HfN6P2Si (#15); PBEsol, harmonic; lowest Γ-point optical phonon frequency (PBEsol, negative if imaginary) 107 cm^-1; ω_max(Γ) (PBEsol, no NAC) 1102 cm^-1; lowest phonon frequency at cell-doubling q-points (PBEsol, negative if imaginary) 102 cm^-1; most negative imaginary-mode wavenumber calculated with the PBEsol functional (0 if none) 0 cm^-1; maximum phonon frequency (PBEsol) 1175 cm^-1; average phonon wavenumber in GGA-PBEsol 561 cm^-1
Ta6Zn17 (#164); r2SCAN meta-GGA; total magnetic moment per atom 0.00 μB/atom
FeLi3P2 (#224); r2SCAN meta-GGA; maximum local magnetic moment 3.32 Bohr magnetons; saturation magnetisation μ_0M_s 0.00 T; energy change from FM to the most stable non-FM ordering -468 meV per magnetic atom
K2Tl2Al3F13 (P21/m); r2SCAN+rVV10; cell volume per atom 14.6 Å³/atom
As2Cs2Mg (#72); r2SCAN+rVV10; calculated energy gap 0.37 eV
Ga3Ti2Zr3 (#193); DFT (PBE); cell volume per atom 18.8 Å³/atom; vs experiment: volume = 18.94 Å³/atom (diffraction)
Fe3Mg7O10 (#12); r2SCAN+U; cell volume per atom 9.9 Å³/atom
Cl5Cr2Cs2F (#9); r2SCAN+U+rVV10; largest altermagnetic band splitting 0.20 eV; mean altermagnetic spin-splitting energy ⟨ΔE⟩ 0.044 eV; energy gain of the most stable altermagnetic configuration over the lowest non-altermagnetic one 7.5 meV per magnetic atom
Ca(HF2)2 (Fddd); r2SCAN meta-GGA; total magnetic moment per atom 0.00 μB/atom
IrLi4O5 (#87); r2SCAN meta-GGA; maximum local magnetic moment 1.01 Bohr magnetons; saturation magnetisation μ_0M_s 0.00 T; energy change from FM to the most stable non-FM ordering -122 meV per magnetic atom
CoLi4ScSn2 (#160); r2SCAN meta-GGA; maximum local magnetic moment 1.71 Bohr magnetons; saturation magnetisation μ_0M_s 0.00 T; absolute value of the spin polarization at E_F 0.0 %; energy change from FM to the most stable non-FM ordering -3 meV per magnetic atom
BaBr4F4Pb3 (#99); HSE06 hybrid DFT; calculated minimum direct energy gap 3.95 eV
NiSeTa3 (#129); r2SCAN+rVV10; total magnetic moment per atom 0.00 μB/atom
Cu2BeSiSe4 (I-4); r2SCAN meta-GGA; D_calc 5.07 g/cm^3; energy relative to the most stable decomposition products 3 meV/atom; cohesive energy (E_coh) 3.81 eV/atom
Ga3IrSe3 (#160); r2SCAN+rVV10; D_calc 7.38 g/cm^3; energy relative to the most stable decomposition products 101 meV/atom; cohesive energy (E_coh) 4.06 eV/atom
Cl2CrF4Nb (#15); r2SCAN+U; ΔH_f -2.51 eV/atom
NaAgHg2F6 (R3); r2SCAN meta-GGA; calculated energy gap 0.77 eV
copper antimony disulfide (#62); an optimally tuned hybrid with spin-orbit coupling; calculated energy gap 1.60 eV; vs experiment: band gap = 1.5 eV (direct, p-type)
rock-salt lithium bromide (#225), NM calculation; r2SCAN+rVV10; D_calc 3.59 g/cm^3; cohesive energy (E_coh) 3.29 eV/atom; vs experiment: LiBr (Fm-3m): cohesive energy = 149.7 kcal/mol (298 K); LiBr (NaCl structure, Fm-3m): density = 3.464 g/cm³
Cd5(BO3)3F (Cm); TASK; calculated energy gap 3.48 eV
Rh3PbB (Pm-3m); r2SCAN meta-GGA; D_calc 12.15 g/cm^3; energy relative to the most stable decomposition products 47 meV/atom; cohesive energy (E_coh) 5.29 eV/atom; total density of states (TDOS) at E_F 0.28 per eV per atom
Fe3K2O6Tl (#5); r2SCAN meta-GGA; ΔH_f -1.59 eV/atom
CaMgNi4 (F-43m); DFT (PBE); ΔH_f -0.20 eV/atom
CrOF (Pmn21); r2SCAN+U; cell volume per atom 10.5 Å³/atom